Calculated properties

Sc3InN4 (R-3m), O substituting for N (next to 3 In and 3 Sc), 1 in 16
functional: DFT (PBEsol)
calculated width of the largest electronic gap close to E_F: 0.613 eV
calculated E_LUMO − E_HOMO: 0.000 eV

Sn3HfS8 (R-3m, rhombohedral)
functional: DFT (PBEsol)
calculated width of the largest electronic gap close to E_F: 0.611 eV
calculated E_LUMO − E_HOMO: 0.611 eV

MgGaInO4 (R3m, rhombohedral), Ga_i×, simulation box of 28 atoms
functional: PBE+D3(BJ)
calculated width of the largest electronic gap close to E_F: 1.503 eV
calculated E_LUMO − E_HOMO: 0.000 eV

chalcopyrite ZnGeAs2, V_Zn×, simulation box of 32 atoms
functional: AM05
calculated width of the largest electronic gap close to E_F: 0.312 eV
calculated E_LUMO − E_HOMO: 0.000 eV
measured: undoped ZnGeAs2 (I-42d): band gap 1.15 eV